Calculated properties

formula  space group  theory  average volume per atom [Å³/atom]  measured
delafossite AgFeO2  R-3m  r²SCAN+U  12.5  volume 12.39 Å³/atom (diffraction)